DFT results

1. TlCu5V3O13 [P-1]: r²SCAN+U formation energy per atom -1.57 eV per atom
2. orthorhombic calcium titanate: Boltzmann equation in the hybrid HSE06 off-diagonal fraction κOD/κL at 300 K from phonon Boltzmann transport at the HSE06 level 46.73 %, lattice thermal conductivity anisotropy ratio κ_max/κ_min at 300 K (BTE, HSE06) 1.10, min. principal κL (300 K, BTE, HSE06) 2.91 W/(m·K), mean relative phonon linewidth at 300 K (HSE06) 7.4 %, HSE06-BTE ⟨κl⟩ at 300 K 3.01 W/(m·K) [experiment: thermal conductivity = 0.0439 W/(cm K), or 4.39 W/(m K) (335.2 K)]
3. stannite Cu2GeHgS4: r²SCAN atomic volume 19.9 Å³/atom [experiment: volume = 19.84 Å³/atom (diffraction)]
4. F4Hg3Se [Cc, no. 9]: r²SCAN+rVV10 bulk modulus K 37 GPa
5. Li3CuF6 [R-3], (01-12) surface: r²SCAN E_surf 0.47 J m⁻²
6. O2Ta3 [Aem2, no. 39]: Boltzmann equation in r²SCAN coherence fraction κC/(κP + κC) at 300 K from r2SCAN BTE calculations 1.20 %, ⟨Γ/ω⟩ (phonon BTE, r2SCAN, 300 K) 0.84 %
7. Ho2CoC [Immm]: r²SCAN atomic volume 19.9 Å³/atom
8. GdCuO2 [R-3m]: r²SCAN+U highest zone-centre vibrational wavenumber excluding the longitudinal-optical (LO) shift 659 cm-1, relative contribution of the strongest band to the total infrared intensity 63 %, IR intensity of the strongest mode 1349 km/mol per formula unit, ΣI_IR/V (all modes) 33.62 km/mol per Å³, position of the strongest IR band 298 cm-1